Calculated properties

Co6TiSi3Ge3 (space group P3m1) / LDA / magnetization M: 0.0 μ_B/atom
PtNi2 intermetallic, (001)-oriented film, about 12 Å thick ({110} on the underlying cubic axes) / PBE / magnetization M: 0.6 μ_B/atom
vanadium platinum silicide VPtSi (space group F-43m), (110) surface plane, 6.1 Å film / PBEsol / magnetization M: 0.2 μ_B/atom
L12 FeNi3 / PBEsol / magnetization M: 1.2 μ_B/atom [experiment: saturation moment per atom 1.2 μB (Cu3Au type, 0 K, ordered state)]
titanium gallium chloride TiGaCl6 (space group R3), isolated sheet, 2 layers / HSE06 / magnetization M: 0.1 μ_B/atom
L10 NiFe (space group P4/mmm) / PBEsol / magnetization M: 1.7 μ_B/atom [experiment: Fe0.5Ni0.5 (alloy, Fm-3m): saturation moment per atom 1.65 μB (magnetisation)]
Co3Ti3Si2Ge (space group P-6) / PBE / magnetization M: 0.0 μ_B/atom
dicobalt boride (space group I4/mcm) / PBEsol (remark: doubtful) / magnetization M: 0.7 μ_B/atom [experiment: net moment 0.54 μB/atom (at a low temperature, by magnetometry, on a single crystal)]